Q: What does PBEsol give for B6NbTa2 [P6/mmm]?
A: The bulk modulus is 314 GPa.

Q: What does PET-OMat-S (machine-learned potential) give for H6NaOsSc [F-43m] (at 8 GPa)?
A: The volume per atom is 8.1 Å^3/atom.

Task: estimate the PET-MAD-S 1.6 (machine-learned potential) result for AsCdCs [C2/m] (remark: doubtful: it relaxed to a cell whose proportions differ from the given one's by over 8%).
Answer: bulk modulus 19 GPa

Q: What does PBEsol give for Al3CaCuGe2La2 [Amm2]?
A: The intrinsic resistivity at 300 K is 78.9 uOhm cm.

Task: estimate the r2SCAN+D3(BJ) result for AgBrCl [P21/m] (-1% uniaxial strain along [010]).
Answer: volume per atom 25.6 Å^3/atom

Task: estimate the r2SCAN result for Co3LuTi2 [P4/mmm].
Answer: unit cell dimension a 3.062 Å, c lattice constant 9.381 Å, volumetric mass density 8.450 g/cm³, nearest-neighbor distance averaged over all atoms 2.608 Å and average distance between Lu and its 14 nearest neighbours 2.966 Å

Q: What does PBEsol give for Mg2N3P [Cmc21]?
A: The volume per atom is 10.8 Å^3/atom.
When it is measured, the volume is 10.87 Å³/atom (diffraction).

Q: What does SCAN give for NbSiV [P4/nmm]?
A: The electronic density of states near the Fermi level (within about 0.2 eV) is 0.501 states/eV per atom.